[DFT-HSE06] orthorhombic Ge1 Li2 Mg1 O4 [Pmn21]: theoretical electronic band gap = 5.87 eV [expt.: band gap = 5.47 eV (orthorhombic Pmn2_1, powder, 300 K, diffuse reflectance spectroscopy)]
[r2SCAN+rVV10] monoclinic Ag1 Ba1 Li3 [P21/m]: modulus of rigidity (G) = 6 GPa, E = 17 GPa
[an estimate of Ce³⁺'s light (r2SCAN+U ΔSCF and a learned potential's force constants)] La2SiO4Se [Pbcm]: estimated ΔE_Stokes(Ce³⁺) = 0.14 eV, estimated bandwidth of each component of the Ce³⁺ emission doublet at room temperature = 146 meV
[r2SCAN+rVV10] BaPtBi [P-6m2], (11-22) surface: γ_surf = 0.72 J/m²
[r2SCAN+rVV10] triclinic Cs4 Te4 Zr1 [P-1]: weighted surface energy γ̄ (Wulff shape) = 0.19 J/m², proportion of the equilibrium particle surface occupied by the dominant facet type = 24 %, flatness of the equilibrium crystal habit = 1.224, elongation of the crystal's equilibrium form = 1.29, sphericity of the Wulff shape = 0.89, formation energy at a particle size of 5 nm = -1.208 eV atom⁻¹
[r2SCAN+U+rVV10] Ca4Fe9O17 [P1], (01-1) surface: γ_surf = 1.22 J/m²
[DFT-r2SCAN] monoclinic Ba1 O48 Sr7 Ta16 [Cm], (010)-oriented surface (remark: may be polar): γ_surf = 1.72 J/m²
[DFT-HSE06] orthorhombic Be1 Cd1 Se2 [Pna21]: theoretical smallest direct gap = 2.86 eV, theoretical SOC-corrected band gap = 2.73 eV
[DFT-r2SCAN] triclinic Hf11 N12 [P-1], fluorine in an interstitial position: Eb of one added F atom = 1.68 eV, ΔV on adding one F atom = 7.0 Å³, change in total magnetic moment of the cell on adding one F atom = 0.00 μB
[DFT-PBEsol] monoclinic As3 Cu1 Ge2 [Cc]: bulk modulus B = 72 GPa
[DFT-PBEsol] tetragonal As2 Ba1 Cu6 [P4/mmm], (001)-oriented surface: work function Φ = 1.54 eV
[DFT-r2SCAN] NiGaGe [F-43m]: bulk modulus B = 120 GPa